Calculated properties

GaN by r2SCAN meta-GGA => V/N 11 Å3/atom; vs experiment: volume = 11.52 Å³/atom (diffraction)
PdTe4 in C2/m by rev-vdW-DF2 => V/N 30 Å3/atom
NdCoSi2 in Cmcm by r2SCAN meta-GGA => V/N 17 Å3/atom
ScSbSe3 in Pnma by r²SCAN+rVV10 => V/N 26 Å3/atom
CuBC4N4 in P-43m by HSE06 hybrid DFT => V/N 16 Å3/atom
AgHg2GaTe4 in I-42m by r²SCAN+rVV10 => V/N 32 Å3/atom
Li2InAlS4 in I-4 by r²SCAN+rVV10 => V/N 21 Å3/atom
Ba3Sb2S7 in P1 by r²SCAN+rVV10 => V/N 31 Å3/atom
BaCaCdSe3 in Cmcm by HSE06 hybrid DFT => V/N 29 Å3/atom
orthorhombic ZnSiN2 in Pna21 by r2SCAN meta-GGA => V/N 10 Å3/atom
MgPdAu4 in C2/m by r2SCAN meta-GGA => V/N 17 Å3/atom
LuBi(BO3)2 in R-3 by r²SCAN+rVV10 => V/N 12 Å3/atom
ZnGa2S4 in P-42m by HSE06 hybrid DFT => V/N 21 Å3/atom
Ti7SnO16 in P1 by r²SCANh => V/N 11 Å3/atom
K2Hf(BO3)2 in R-3m by HSE06 hybrid DFT => V/N 13 Å3/atom
Pd48GaP15 in Cm by r2SCAN meta-GGA => V/N 15 Å3/atom
Ta4CN in P-3m1 by r2SCAN meta-GGA => V/N 14 Å3/atom
Ga2GeSe in P-4m2 by r²SCAN+rVV10 => V/N 23 Å3/atom
La16InGa15O48 in R-3 by HSE06 hybrid DFT => V/N 12 Å3/atom
BaSm2O4 in Pnma by r²SCAN+rVV10 => V/N 16 Å3/atom
Te3SeO8 in P-1 by r²SCAN+rVV10 => V/N 15 Å3/atom; vs experiment: volume = 14.64 Å³/atom (diffraction)
Gd3Sc5O12 in Ia-3d by r2SCAN meta-GGA => V/N 13 Å3/atom
Sc18Mo2PoO36 in P-3 by r²SCANh => V/N 11 Å3/atom
K2Ga4O7 in C2/c by r²SCAN+rVV10 => V/N 15 Å3/atom
La3CuSiS7 in P6_3 by r2SCAN meta-GGA => V/N 23 Å3/atom
Ti3PN in Cmcm by r2SCAN meta-GGA => V/N 13 Å3/atom
SmMoO4Cl in C2/m by r²SCAN+rVV10 => V/N 18 Å3/atom
Cu23In6 in Fm-3m by r2SCAN meta-GGA => V/N 14 Å3/atom
K6Pb2O5 in P-1 by r2SCAN meta-GGA => V/N 23 Å3/atom
Y12BiIn11S36 in Pm by HSE06+D3 => V/N 26 Å3/atom
W23Rh48Ir in Pm by r2SCAN meta-GGA => V/N 14 Å3/atom
Sr16YSc31O64 in Cm by r2SCAN meta-GGA => V/N 13 Å3/atom